rigid-ion Morse (force field) predicts that ZrO2 (space group Pca21) has a volume of 11.4 Å³/atom. Experiment gives it a volume of 11.28 Å³/atom (diffraction).

r2SCAN gives a F substitutional on O (F_O) (next to 1 Ga and 2 Ge) in Ga₂Al₂GeO₈ (space group C2/m) (1 out of 16) a lattice constant a of 11.96 Å, a lattice constant b of 2.988 Å, a lattice constant c of 9.402 Å, a mean distance from the doped site to its 3 nearest neighbours of 2.131 Å and a change in volume per atom of 2.733 %.

GFN1-xTB (tight binding) gives ordered PbGe₀.₅Si₄.₅C₆ (space group P3m1) a bulk modulus of 186 GPa.

r2SCAN predicts that the ordered Hf₀.₂₅Zr₀.₇₅ (112̄0) surface (space group P6̄m2) (6.4 Å thick) (remark: doubtful: it includes the strain energy of another functional's geometry) has a surface energy of 1.86 J/m2.

PET-OMat-S (machine-learned potential) predicts that zincblende gallium nitride (space group F4̄3m) has a volume of 11.8 Å³/atom. Measurements on GaN (P63mc) find a volume of 11.52 Å³/atom (diffraction).

PBE gives the zinc silicon nitride (112̄0) surface (space group R3̄m) (7.1 Å thick) an electron affinity of 4.38 eV.

SevenNet-l3i5+D3(BJ) (machine-learned potential) gives the monoclinic hafnium oxide (010) surface (10.3 Å thick) (remark: doubtful: the cell's symmetry or starting geometry may have kept it from a lower structure) a surface energy of 2.65 J/m2.

HSE06 predicts that the lithium aluminum hydride (110) surface (space group P4̄3m) (5.7 Å thick) has a calculated band gap of 5.78 eV.

PBEsol gives a neutral S self-interstitial (Sᵢ) in zirconium silicon sulfide (space group P4/nmm) (24-atom supercell, referenced to the pure elements) a defect formation energy of 4.66 eV.

HSE06@PBE gives the layered hexagonal aluminum nitride (112̄0) surface (space group P6₃/mmc) (6.6 Å thick) an ionization energy of 5.72 eV. Experimentally, AlN (P63mc) has an ionisation energy of 9.5 eV (air-exposed epitaxial film, unchanged after sputter and anneal, synchrotron ARUPS).

PBE predicts that the TiV₄Si₃ (101) surface (space group I4/mcm) (8.5 Å thick) has a work function of 4.21 eV.

PBEsol gives the (100) surface of Ga2Al3PAs4 (space group I-4m2) (6.0 Å film) an electron affinity of 5.08 eV.

PBE gives the zincblende aluminum arsenide (110) surface (space group F4̄3m) (8.1 Å thick) a mean distance to the nearest neighbour of 2.457 Å, a distance between the film's outermost nuclei of 6.566 Å and a shortest distance between two atoms of 2.446 Å.

vdW-DF2 gives a Cl substitutional on O (Cl_O) (site 2 of 7) in LaTa₃O₉ (space group C2/m) (1 out of 18) a calculated widest gap near the Fermi level of 2.523 eV and a calculated gap between filled and empty levels of 0.000 eV. Measurements on undoped LaTa3O9 (perovskite) find a band gap of 3.87 eV.

RPBE gives a Pb substitutional on Sn (Pb_Sn) (site 2 of 3) in ordered Sn₀.₅Si₀.₅C (space group P3m1) (1 out of 9) (remark: doubtful: it includes the strain energy of another functional's geometry) a substitution energy of 1.80 eV.

rigid-ion Morse (force field) gives ordered Ba₀.₂₅Sr₀.₂₅Ca₀.₅TiO₃ (space group I4/mmm) (remark: doubtful: the cell and its end members may not have kept one structure) an energy of mixing from BaCaTi2O6 and SrCaTi2O6 in the P4/mmm structure of 2.088 meV/atom.

r²SCAN+D3(BJ) predicts that a neutral vacant B site (Va_B) in RbBe₂BO₃F₂ (space group R32) (calculated in a cell of 36 atoms) has a calculated widest gap near the Fermi level of 4.867 eV and a calculated gap between filled and empty levels of 0.000 eV. In experiments on undoped RbBe2BO3F2 (R32), the optical gap is 8.18 eV (UV absorption edge).

HSE06@PBE gives the cubic strontium fluoride (111) surface (space group Fm3̄m) (13.5 Å thick) a calculated band gap of 8.34 eV.

PET-OMat-S (machine-learned potential) gives the B20 nickel monosilicide (001) surface (space group P2₁3) (11.2 Å thick) a surface energy of 0.83 J/m2.

TPSS predicts that a Ga substitutional on Ge (Ga_Ge) in GST124 (space group R3̄m) (1 out of 4) (remark: doubtful: it includes the strain energy of another functional's geometry) has a substitution energy of -0.25 eV.

PBEsol predicts that ordered Al₀.₈₇₅In₀.₁₂₅Sb₀.₈₇₅As₀.₁₂₅ (space group Cm) (remark: doubtful) has a mean electron mass of 0.16 m_e.

LDA predicts that a 2D sheet of 1T-titanium diselenide (layer count 1) has a density of states within about 0.2 eV of the Fermi level of 0.330 states/eV per atom.

PBEsol gives the ordered In₀.₈Ga₀.₂P₀.₂As₀.₈ (010) surface (space group Imm2) (6.3 Å thick) an electron affinity of 4.72 eV.

PW91 gives cubic perovskite calcium stannate (space group Pm3̄m) a bulk modulus of 152 GPa. As measured, CaSnO3 (Pnma) has a bulk modulus of 162.6 GPa (single crystal, single-crystal X-ray diffraction under pressure).

r2SCAN predicts that HfTaNbC3 (space group Imm2) has an energy of formation of -0.88 eV/atom.

TPSS predicts that the (0001) surface plane of low quartz (silica) (5.5 Å thick) has an electron affinity of 4.55 eV. Experimentally, SiO2 (amorphous) has an electron affinity of 0.9 eV (298 K).

PBEsol predicts that the β-silicon nitride (0001) surface (4.4 Å thick) has an ionization energy of 5.89 eV.

LDA predicts that a Pb substitutional on Ge (Pb_Ge) (site 1 of 2) in Mn₆Ni₁₆Ge₇ (space group Fm3̄m) (1 out of 7) (remark: doubtful: the average over energy may be far from the value at the Fermi level itself, and can even change the other way) has a spin polarisation near the Fermi level of -12.39 %.

PBE gives the CoNiGeSi (001) surface (space group P2₁/m) (17.8 Å thick) a mean distance to the nearest neighbour of 2.297 Å, a distance between the film's outermost nuclei of 16.62 Å and a shortest distance between two atoms of 2.256 Å.

PBE predicts that ZnCdSn2O6 (space group R3) (remark: doubtful) has a hole mass (harmonic mean over directions) of 2.624 m_e.

r2SCAN predicts that Sr4AlIn3Sn4 (space group P3m1) has a volume of 30.9 Å³/atom.

PBE+U gives a neutral O interstitial (Oᵢ) in face-centered cubic copper (calculated in a cell of 27 atoms) a density of states within about 0.4 eV of the Fermi level of 0.215 states/eV per atom.